zinc-blende ZnSe (F-43m), +2% biaxial strain in the (001) plane, other dimensions held
functional: PBEsol
calculated direct gap E_g,dir: 1.038 eV
lab value: unstrained ZnSe (F-43m): band gap 2.69 eV (direct)

InN (indium nitride)
functional: HSE06
calculated direct gap E_g,dir: 0.721 eV
lab value: band gap 0.7 eV (photoluminescence)

c-boron phosphide, under biaxial strain of -1.5% in the (111) plane
functional: GW (G0W0 from PBEsol)
calculated direct gap E_g,dir: 4.056 eV
lab value: BP (F-43m): smallest direct gap 4.25 eV (film, photo- and electroreflectance)

trigonal CdAs2O6 (cadmium metaarsenate) (P-31m)
functional: GLLB-SC
calculated direct gap E_g,dir: 4.366 eV

rock salt lithium chloride (Fm-3m)
functional: GW (G0W0 from PBE)
calculated direct gap E_g,dir: 8.973 eV
lab value: band gap 9.5 eV (approximate, exciton absorption not clearly separated, optical absorption)

AlN (aluminum nitride)
functional: GW (G0W0 from PBE)
calculated direct gap E_g,dir: 5.785 eV
lab value: band gap 5.9 eV (wurtzite, 300 K)

calcite-type zinc carbonate
functional: HSE06@PBE
calculated direct gap E_g,dir: 6.857 eV

tetragonal TiSiC2 (P-4m2), under biaxial strain of +1% in the (110) plane
functional: BLYP
calculated direct gap E_g,dir: 0.417 eV

cubic NaSbF6 (sodium hexafluoroantimonate) (Fm-3m), pressurized to 3 GPa
functional: PBE0@PBE
calculated direct gap E_g,dir: 8.650 eV

cubic BeTe (beryllium telluride) (F-43m), pressurized to 4 GPa
functional: HSE06
calculated direct gap E_g,dir: 4.419 eV
lab value: BeTe (F-43m) at ambient pressure: smallest direct gap 4.2 eV

antifluorite sodium telluride
functional: HSE06@PBE
calculated direct gap E_g,dir: 2.822 eV

cubic magnesium germanide, pressurized to 1.5 GPa
functional: PBEsol
remark: doubtful: the gap is so narrow that the bands may be crossed or inverted
calculated direct gap E_g,dir: 1.189 eV
lab value: Mg2Ge (antifluorite, Fm-3m) at ambient pressure: smallest direct gap 1.64 eV (E0 transition at k = 0, tentative assignment, electroreflectance)

trigonal ordered Ge0.125Si0.875 (P3m1)
functional: GFN1-xTB (tight binding)
calculated direct gap E_g,dir: 0.948 eV

tetragonal B2AsSb (P-4m2), under biaxial strain of +1% in the (100) plane
functional: HSE06@PBE
calculated direct gap E_g,dir: 1.386 eV

zinc-blende AlAs (F-43m), +0.5% uniaxial strain along [001]
functional: PBEsol
calculated direct gap E_g,dir: 1.845 eV
lab value: unstrained AlAs (zincblende, F-43m): smallest direct gap 3.14 eV (300 K, transmission)

tetragonal ordered Ga0.5Al0.5N (P4/mmm), pressurized to 10 GPa
functional: GW (G0W0 from PBEsol)
calculated direct gap E_g,dir: 3.998 eV

Janus SnSSe (P3m1)
functional: GW (G0W0 from PBE)
calculated direct gap E_g,dir: 1.808 eV

tetragonal Al3P2Sb (I-4m2)
functional: HSE06@PBE
calculated direct gap E_g,dir: 1.862 eV

α-lithium oxide, under biaxial strain of -2% in the (001) plane
functional: mBJ
calculated direct gap E_g,dir: 7.777 eV

rutile-type silica, under uniaxial strain of -1% in the [100] direction
functional: GW (G0W0 from PBE)
calculated direct gap E_g,dir: 8.437 eV
lab value: unstrained SiO2 (P42/mnm): optical gap 8.75 eV (single crystal, 290 K, optical absorption threshold)

trigonal Al2GaP3 (P3m1)
functional: HSE06@PBE
calculated direct gap E_g,dir: 2.958 eV

cubic NiHfGe (F-43m)
functional: GW (G0W0 from PBE)
calculated direct gap E_g,dir: 2.025 eV

rock salt barium selenide (Fm-3m), under biaxial strain of +1% in the (001) plane
functional: GW (G0W0 from PBE)
calculated direct gap E_g,dir: 3.266 eV
lab value: unstrained BaSe (NaCl structure, Fm-3m): smallest direct gap 3.66 eV (2 K, at X)

rhombohedral SrB2SnO6 (R-3), lattice fixed to that of CaB2SnO6
functional: LAK
calculated direct gap E_g,dir: 5.917 eV